DFT results

| formula | space group | theory | calculated least direct gap [eV] | measured |
|---|---|---|---|---|
| ZnCoS2 | R3m, rhombohedral | HSE06 hybrid DFT | 2.69 | - |
| WSeS | P-3m1, trigonal | HSE06 hybrid DFT | 2.10 | WSeS (alloy, P63/mmc): optical gap 1.77 eV (1 layer, micro-photoluminescence peak) |
| WS2 | P31m, trigonal | HSE06 hybrid DFT | 1.10 | WS2 (phase not stated): smallest direct gap 1.93 eV (single crystal, 5 K, exciton transition at K point, optical absorption) |
| YPSe4 | P-1 | HSE06 hybrid DFT | 2.06 | - |